Task: estimate the r²SCAN result for monoclinic Bi2RuFeO6 (C2/m) (at 3 GPa).
Answer: first-shell Bi bond distance (max.) 2.186 angstrom and volume change -2.131 %

Task: estimate the PET-OMat-S (machine-learned potential) result for FeCoNi (Imm2).
Answer: lowest zone-centre optic mode frequency (negative when imaginary) 144.7 cm⁻¹

Task: estimate the GGA-PBE result for monoclinic CsHSO4 (-1% biaxial strain in the (100) plane).
Answer: lattice parameter a 8.435 angstrom, unit-cell edge length b 5.925 angstrom, c 11.20 angstrom, ρ 3.137 g/cm3, mean nearest-neighbour distance 1.585 angstrom and min. O–1NN distance 1.030 angstrom
Measurements on CsHSO4 (P21/c) find a = 7.781, b = 8.147, c = 7.722 Å (single crystal, single-crystal X-ray diffraction, on the paper's own axes). Measurements on unstrained CsHSO4 (P21/c) find a density of 3.35 g/cm³.

Task: estimate the PBE+U result for rhombohedral LaNi2BO6 (R32).
Answer: DOS near EF (about ±0.2 eV) 0.271 states/eV per atom, spin polarisation in the vicinity of the Fermi level 92.50 % and highest spin magnetic moment among all atomic sites 1.679 μB

Q: What does GGA-PBE give for Pd2CuAg (C2/m)?
A: The D(EF) is 0.516 states/eV per atom, the average electron speed at the Fermi level is 5.702 10⁵ m/s, the Voigt–Reuss–Hill shear modulus is 47.20 GPa, the Young's modulus (Voigt–Reuss–Hill average) is 127.3 GPa, the Poisson's ratio νH in the Hill approximation is 0.349 and the aggregate compressional wave velocity VP is 4.387 km/s.

Task: estimate the PBEsol+D3 result for hexagonal SiSb2O7 (P6_3/m).
Answer: conduction-band effective mass 0.43 mₑ

Q: What does GGA-PBEsol give for wurtzite GaAs (P6_3mc)?
A: The lowest zone-centre optic mode frequency (negative when imaginary) is 53.09 cm⁻¹.

Task: estimate the PET-OMat-S (machine-learned potential) result for tetragonal ordered CdS0.8Se0.2 (I4/mmm).
Answer: atomic volume 21.5 Å3/atom